{"compound": "Cs2Ge2O3", "space_group": "R-3m", "method": "HSE06 hybrid DFT", "electron band mass [m_0]": 0.30}
{"compound": "Pd2Cu", "space_group": "I4/mmm", "method": "r2SCAN meta-GGA", "atomic volume [Å3/atom]": 14}
{"compound": "Ti2Nb4C3 (titanium niobium carbide)", "space_group": "P-3m1", "method": "PET-OMAD-S (machine-learned potential)", "G_Hill [GPa]": 64.83, "isotropic Young's modulus in the Voigt–Reuss–Hill (VRH) scheme [GPa]": 172.5, "C11 [GPa]": 341.3, "C12 [GPa]": 90.88, "C13 [GPa]": 93.23, "C33 [GPa]": 292.1}
{"compound": "intermetallic Ba2FeLi", "space_group": "R3m", "method": "GGA-PBEsol", "atomic volume [Å3/atom]": 36}
{"compound": "CaPdF6 (calcium palladium fluoride)", "space_group": "Fm-3m", "method": "HSE06 hybrid DFT", "heat of formation [eV per atom]": -2.4}
{"compound": "MnHfBr6", "space_group": "R-3", "system": "on the lattice of MnPtBr6", "method": "r2SCAN meta-GGA", "highest phonon frequency at q = 0 for the cell used in the calculation [cm^-1]": 234.1, "largest atomic spin magnetic moment [Bohr magnetons]": 4.546}
{"compound": "TiZrMoIr", "space_group": "F-43m", "method": "TPSS", "computed band gap [eV]": 0.0}
{"compound": "Al4P3Bi", "space_group": "R3m", "method": "r²SCAN+SOC", "atomic volume [Å3/atom]": 23}
{"compound": "intermetallic CaZn2GaAl", "space_group": "Imm2", "method": "WC", "DOS within ~0.2 eV of E_F [states/eV per atom]": 0.366}
{"compound": "Ti2Na2RbCsO6", "space_group": "Amm2", "method": "MACE-MPA-0 (machine-learned potential)", "atomic volume [Å3/atom]": 16}
{"compound": "AlB2N3", "space_group": "P3m1", "method": "HSE06 hybrid DFT", "computed lowest direct band-gap energy E_dir [eV]": 5.725}
{"compound": "La2PdCuAl4", "space_group": "Amm2", "method": "GGA-PBEsol", "B_0 [GPa]": 80}
{"compound": "intermetallic Ta3W5", "space_group": "I-4m2", "method": "r2SCAN meta-GGA", "heat of formation [eV per atom]": -0.1}
{"compound": "IrPt2Al2", "space_group": "P-3m1", "system": "at 10 GPa", "method": "WC", "atomic volume [Å3/atom]": 14}
{"compound": "rock-salt InP", "space_group": "Fm-3m", "method": "TM", "atomic volume [Å3/atom]": 20, "experimental value": "InP (F-43m): volume = 25.03 Å³/atom (diffraction)"}
{"compound": "Rb2PdF5 (rubidium palladium fluoride)", "space_group": "P4/mmm", "system": "+2.4% biaxial strain in the (100) plane", "method": "rev-vdW-DF2", "computed band gap [eV]": 0.0}
{"compound": "Zr4NiCo", "space_group": "I422", "method": "PET-OMat-S (machine-learned potential)", "atomic volume [Å3/atom]": 18}
{"compound": "ZrTeHCl", "space_group": "R3m", "method": "BEEF-vdW", "lowest zone-center optical phonon frequency (negative if imaginary) [cm^-1]": 127.0}
{"compound": "Mg2BeS3", "space_group": "Cc", "system": "+3% shear strain between [010] and [001]", "method": "r2SCAN meta-GGA", "remark": "without LO-TO splitting", "highest Γ-point phonon frequency [cm^-1]": 512}
{"compound": "Ba4CoCuO6 (barium cobalt copper oxide)", "space_group": "C2/m", "method": "HSE06 hybrid DFT", "total magnetic moment per atom [μB/atom]": 0.2}
{"compound": "Al2InBN4", "space_group": "P-42m", "system": "at 7.5 GPa", "method": "r2SCAN meta-GGA", "remark": "without LO-TO splitting", "highest Γ-point phonon frequency [cm^-1]": 787}
{"compound": "Ni3AuSn2", "space_group": "P6/mmm", "system": "on the lattice of Ni3InSn2", "method": "N12", "total magnetic moment per atom [μB/atom]": 0.0}
{"compound": "intermetallic Ti3Hf", "space_group": "Amm2", "system": "on the lattice of Ti3Nb", "method": "OFR2", "DOS within ~0.2 eV of E_F [states/eV per atom]": 1.148, "mean carrier speed at the Fermi energy [10⁵ m/s]": 2.595}
{"compound": "InSbO3", "space_group": "R3m", "system": "at 1.5 GPa", "method": "HSE06 hybrid DFT", "computed band gap [eV]": 4.4}
{"compound": "PbGe (lead germanide)", "space_group": "Imm2", "method": "r2SCAN meta-GGA", "crystal density [g cm⁻³]": 7.317, "mean nearest-neighbour distance [Å]": 2.608, "a-axis length [Å]": 4.486, "lattice parameter b [Å]": 13.36, "unit cell dimension c [Å]": 6.359, "avg. NN distance at the Pb site (4 neighbors) [Å]": 2.837}
{"compound": "Ba2IrNiO6 (barium iridium nickel oxide)", "space_group": "Fm-3m", "system": "+2% biaxial strain in the (001) plane", "method": "r2SCAN meta-GGA", "remark": "doubtful: two programs disagree under PBEsol", "total magnetic moment per atom [μB/atom]": 0.5}
{"compound": "LaSc3O6 (lanthanum scandium oxide)", "space_group": "R-3", "method": "DFT-LDA", "electron band mass [m_0]": 1.55}
{"compound": "InGaS3 (indium gallium sulfide)", "space_group": "P63/mmc", "method": "HISS", "computed lowest direct band-gap energy E_dir [eV]": 1.374, "experimental value": "InGaS3 (P61): band gap = 2.73 eV (imaging spectroscopic ellipsometry)"}
{"compound": "MnRuNiAl", "space_group": "F-43m", "system": "+2.25% uniaxial strain along [001]", "method": "HSE06 hybrid DFT", "total magnetic moment per atom [μB/atom]": 1.1}
{"compound": "HfSi (hafnium silicide)", "space_group": "P63/mmc", "method": "GGA-PBEsol", "remark": "without LO-TO splitting", "highest Γ-point phonon frequency [cm^-1]": 390}
{"compound": "half-Heusler IrNbGe", "method": "RPA@r²SCAN", "heat of formation [eV per atom]": -0.6}
{"compound": "CsLiSnBr5Cl", "space_group": "P1", "method": "HSE06 hybrid DFT", "highest phonon frequency at q = 0 for the cell used in the calculation [cm^-1]": 278.0, "excess enthalpy over a mechanical mixture of P312 CsLiSnCl6 and P312 CsLiSnBr6 [meV per atom]": -0.109}